DFT results

Pt2Mo-type VNi2 [Immm], -2.4% biaxial strain in the (001) plane, other dimensions held
functional: GGA-PBEsol
remark: without LO-TO splitting
highest zone-center phonon frequency: 309 cm-1

MgAuCuSn [F4̄3m]
functional: HSE03
remark: without LO-TO splitting
highest zone-center phonon frequency: 199 cm-1

ScIn3N4 [P-43m]
functional: HISS
remark: without LO-TO splitting
highest zone-center phonon frequency: 652 cm-1

ZnIr₂Sn₂ [P3̄m1]
functional: MACE-MPA-0 (machine-learned potential)
remark: without LO-TO splitting
highest zone-center phonon frequency: 175 cm-1

ScYSe3 [P21/m], on the lattice of ScBiSe3
functional: GGA-PBEsol
remark: without LO-TO splitting
highest zone-center phonon frequency: 288 cm-1

10H-carborundum [P3m1], at 8 GPa
functional: r²SCAN
remark: without LO-TO splitting
highest zone-center phonon frequency: 1000 cm-1
experiment: SiC (3C (zinc blende), F-43m) at ambient pressure: highest zone-centre phonon 797.5 cm⁻¹ (292 K, FTIR reflectance)

Cr3Si-type V₃Pt, +2.4% biaxial strain in the (001) plane, other dimensions held
functional: GGA-PBEsol
remark: without LO-TO splitting
highest zone-center phonon frequency: 266 cm-1

hexagonal niobium diboride, -1.6% biaxial strain in the (10-10) plane
functional: r²SCAN
remark: without LO-TO splitting
highest zone-center phonon frequency: 850 cm-1